DFT results

B2CdO6Si (#148) / GAM / computed lowest direct bandgap: 4.788 eV
ordered MgSn0.5Ge0.5Se3 (#146) / PET-OMAD-S (machine-learned potential) / formation energy per atom: -0.6 eV atom⁻¹
AlCu4Sn (#216) / PET-MAD-S 1.6 (machine-learned potential) (remark: without LO-TO splitting) / ω_max(Γ): 325 cm^-1
ilmenite-type LiNbO3 (#148), -1% biaxial strain in the (11-20) plane / CHGNet 0.3.0 (machine-learned potential) / V/N: 12 Å³/atom; vs lab value: unstrained LiNbO3 (R-3): volume 11.26 Å³/atom (diffraction)
full-Heusler AlRu2Ta / RPA@r2SCAN / formation energy per atom: -0.8 eV atom⁻¹
AuLaS2 (#58) / HSE06 / formation energy per atom: -1.6 eV atom⁻¹
ordered SiS0.5Te0.5Se (#8) / HSE12s (remark: doubtful: it includes the strain energy of another functional's geometry) / energy of mixing ΔE_mix (reference states: Si2SSe3 and Si2STe3, both in space group Cm): 7.395 meV atom⁻¹
Al3AuMg2 (#166) / PBEsol / V/N: 18 Å³/atom
Z-phase CrNTa / HSE06 / V/N: 11 Å³/atom
CaCl6GeNa2 (#146), -2.25% biaxial strain in the (0001) plane / HSE06 / computed lowest direct bandgap: 5.132 eV
InO2STi4 (#187) / PBEsol / V/N: 13 Å³/atom
InScSe2 (#194) / r2SCAN / computed band-gap energy: 0.4 eV
B-O5Ta2 (#15), -0.5% biaxial strain in the (001) plane / r2SCAN / d_max from O to its first coordination shell: 2.162 Å / strain along the (001) plane normal: 0.393 %
ordered Cs0.5Rb0.5SrBi (#99) / r2SCAN / me*: 0.19 m0
CdNbPd2 (#123) / PBEsol (remark: without LO-TO splitting) / ω_max(Γ): 223 cm^-1
O2SrZn (#152) / MACE-MPA-0 (machine-learned potential) / shear modulus (VRH average): 29.27 GPa / E_VRH: 79.05 GPa / elastic constant C11: 132.2 GPa / elastic constant C12: 79.48 GPa / elastic constant C13: 63.45 GPa / elastic constant C33: 118.3 GPa